Computed values

trinickel silicide (No. 221), uniaxial strain ε = +0.8% along [111] | GGA-PBEsol (remark: doubtful) | resistivity from phonons at 300 K (in the basal plane) 37.01 μΩ cm | resistivity from phonons at 300 K (along c) 37.75 μΩ cm | electron-phonon coupling constant λ 0.111 | electrons' mean free path at 300 K 10.68 nm [observed: unstrained Ni3Si (Pm-3m): resistivity 80 μΩ cm (295 K, lower end of the range 80–90 quoted in a review's table), resistivity 93 μΩ cm (293 K)]
L12 YPt₃ | GGA-PBEsol (remark: doubtful) | density of states within about 0.2 eV of the Fermi level 0.711 states/eV per atom
zinc(II) bromide (No. 166) | PBE+D3(BJ) | lowest optical phonon at the zone centre (negative if imaginary) 72.47 cm⁻¹
ordered Ga₀.₅Al₀.₅N (No. 123), uniaxial strain ε = -0.75% along [110] | PBEsol on HSE06 bands with spin–orbit coupling | electron mobility at 300 K (mean over directions) 985.5 cm²/(V s) | electron mobility at 300 K (along the stress) 910.7 cm²/(V s) | electron mobility at 300 K (across the stress, on average) 1023 cm²/(V s) [observed: Ga0.5Al0.5N (alloy, P63mc): electron mobility 74 cm²/(V s) (film, 4.4e+18 carriers per cm³, n-type, Si-In co-doped)]
Ca₂ZnN₂ (calcium zinc nitride) (No. 139) | GGA-PBEsol | lattice constant a 3.550 Å | lattice constant c 12.46 Å | density 3.670 g/cm³ | mean distance to the nearest neighbour 2.044 Å [observed: a = 3.583, c = 12.658 Å (powder X-ray diffraction)]
Cd₂BeSe₃ (cadmium beryllium selenide) (No. 119) | LDA | lowest optical phonon at the zone centre (negative if imaginary) 40.08 cm⁻¹
ordered AlAs₀.₇₅P₀.₂₅ (No. 215) | WC (remark: doubtful: it includes the strain energy of another functional's geometry) | energy of mixing from AlAs and AlP in the F-43m structure 5.026 meV/atom
TiMoCu2 (P-6m2), on the lattice of TiTaCu2 | r²SCAN (remark: doubtful) | mean Fermi velocity 2.645 10⁵ m/s
ScInN2 (P4/mmm), at 12 GPa | GW (G0W0@LDA) | calculated band gap 1.80 eV
YRh₃Ga intermetallic (No. 221) | PET-OMAD-S (machine-learned potential) | energy of formation -0.15 eV per atom
Hf₃VN₄ (hafnium vanadium nitride) (No. 221) | GGA-PBE (remark: not the ground state) | density of states within about 0.2 eV of the Fermi level 0.387 states/eV per atom | spin polarisation near the Fermi level 25.25 % | largest spin moment on one atom 1.723 μB
lead difluoride (No. 225), external pressure of 20 GPa | PET-OMAD-S (machine-learned potential) | volume 14.3 Å³ per atom [observed: PbF2 (Fm-3m) at ambient pressure: volume 17.38 Å³/atom (diffraction)]
MgZnO2 (P-4m2) | LDA | mean electron mass 0.26 electron masses
Li2PdSb (F-43m) | PET-OMAD-S (machine-learned potential) (remark: without LO-TO splitting) | top optical phonon 364 cm⁻¹
Heusler ScPd₂Al | GGA-PBEsol | bulk modulus 146 GPa
SrSi2 (P6/mmm), on the lattice of SrGa2 | GGA-PBEsol | density of states within about 0.2 eV of the Fermi level 0.606 states/eV per atom | mean Fermi velocity 6.251 10⁵ m/s | Drude plasma energy (mean over directions) 5.546 eV | Drude plasma energy (in the basal plane) 6.394 eV | Drude plasma energy (along c) 3.242 eV | resistivity times mean free path, ρλ (mean over directions) 11.91 10⁻¹⁶ Ω m²